Computed values

Q: What does SOGGA give for BaCaTaNbO6 (F-43m) (+2% uniaxial strain along [001])?
A: The atomic volume is 13.2 Å³ per atom.

Task: estimate the HSE06 result for AlGaSrSe4 (P4/nbm).
Answer: atomic volume 27.1 Å³ per atom

Task: estimate the PET-OMat-S (machine-learned potential) result for Ni2PdCo3 (Amm2).
Answer: atomic volume 11.7 Å³ per atom

Q: What does mBEEF give for BiMoN2 (R-3m)?
A: The atomic volume is 14.1 Å³ per atom.

Q: What does r²SCAN+rVV10 give for RePtS4 (C2/m)?
A: The atomic volume is 18.3 Å³ per atom.

Q: What does PET-OMat-S (machine-learned potential) give for Cu2Rh5Mn (I4/mmm)?
A: The atomic volume is 13.4 Å³ per atom.

Q: What does vdW-DF3-opt1 give for TcPt3O6 (Cmmm) (-1.5% biaxial strain in the (010) plane)?
A: The atomic volume is 11.2 Å³ per atom.

Q: What does SevenNet-l3i5 (machine-learned potential) give for CdRhSr2N (P4/mmm) (ε_[001] = -1%, uniaxial)?
A: The atomic volume is 23.6 Å³ per atom.

Q: What does PBEsol give for Y2CN2O2 (P-3m1)?
A: The atomic volume is 13.7 Å³ per atom.

Q: What does PET-MAD-S 1.6 (machine-learned potential) give for P2WO6 (C2/m)?
A: The atomic volume is 14.8 Å³ per atom.

Task: estimate the PBEsol result for Cu2CaSi2 (I4/mmm) (at 16 GPa).
Answer: atomic volume 14.0 Å³ per atom
Experiment gives Cu2CaSi2 (I4/mmm) at ambient pressure a volume of 16.32 Å³/atom (diffraction).

Q: What does HSE06+D3 give for C10H12As2O4 (P-1)?
A: The atomic volume is 11.2 Å³ per atom.

Q: What does LAK give for cubic antiperovskite SnBa3O?
A: The atomic volume is 34.0 Å³ per atom.
As measured, it has a volume of 32.34 Å³/atom (diffraction).

Q: What does optPBE-vdW give for Ba2PbMnO6 (P-3m1) (spins parallel)?
A: The atomic volume is 16.5 Å³ per atom.

Q: What does PET-OMat-S (machine-learned potential) give for Ag4Au3 (I4/mmm)?
A: The atomic volume is 18.0 Å³ per atom.

Q: What does HSE06 give for HgAg2SiS3Te (Cm)?
A: The atomic volume is 24.6 Å³ per atom.

Task: estimate the LDA result for Ge4SeTe3 (Cm).
Answer: atomic volume 24.7 Å³ per atom

Task: estimate the SevenNet-l3i5 (machine-learned potential) result for Zn4Pb3Te7 (Cm).
Answer: atomic volume 36.2 Å³ per atom

Q: What does MS1 give for PbN3Br (P21/m)?
A: The atomic volume is 19.0 Å³ per atom.

Q: What does r2SCAN give for B7NP6 (I-4m2)?
A: The atomic volume is 10.8 Å³ per atom.

Q: What does MACE-MPA-0+D3(BJ) (machine-learned potential) give for KCsI2O6 (Pm) ((001)-plane biaxial strain: -0.75%)?
A: The atomic volume is 19.2 Å³ per atom.

Q: What does r2SCAN give for Mo2Re2TaTi (Imm2) (at 5 GPa)?
A: The atomic volume is 16.2 Å³ per atom.

Q: What does PBEsol give for Mn5Ge (R32) (remark: not the ground state)?
A: The atomic volume is 10.9 Å³ per atom.

Q: What does PBEsol give for ZrTiAs2Se2 (C2/c)?
A: The atomic volume is 18.7 Å³ per atom.

Task: estimate the MACE-MPA-0 (machine-learned potential) result for LaCdGa2Al4 (P4/mmm) (remark: doubtful: it relaxed to a cell whose proportions differ from the given one's by over 8%).
Answer: atomic volume 20.5 Å³ per atom

Q: What does mBEEF give for CSi5 (C222)?
A: The atomic volume is 16.2 Å³ per atom.

Task: estimate the SevenNet-0 (machine-learned potential) result for GaCs2H4F (P4/mmm).
Answer: atomic volume 21.9 Å³ per atom

Q: What does PBEsol give for Ag2SrSeTe (P3m1)?
A: The atomic volume is 25.8 Å³ per atom.

Task: estimate the PBEsol result for AlIn2Se4 (I-4) ((001)-plane biaxial strain: +0.75%).
Answer: atomic volume 28.3 Å³ per atom

Q: What does rigid-ion Morse (force field) give for ZrO2 (C2/m)?
A: The atomic volume is 15.1 Å³ per atom.
Experimentally, ZrO2 (P21/c) has a volume of 11.88 Å³/atom (diffraction).

Q: What does PET-MAD-S 1.6 (machine-learned potential) give for TiZrPb2N4 (P4mm)?
A: The atomic volume is 15.3 Å³ per atom.

Q: What does r2SCAN give for Ru3Ir (P3m1) (-1.2% biaxial strain in the (0001) plane)?
A: The atomic volume is 13.5 Å³ per atom.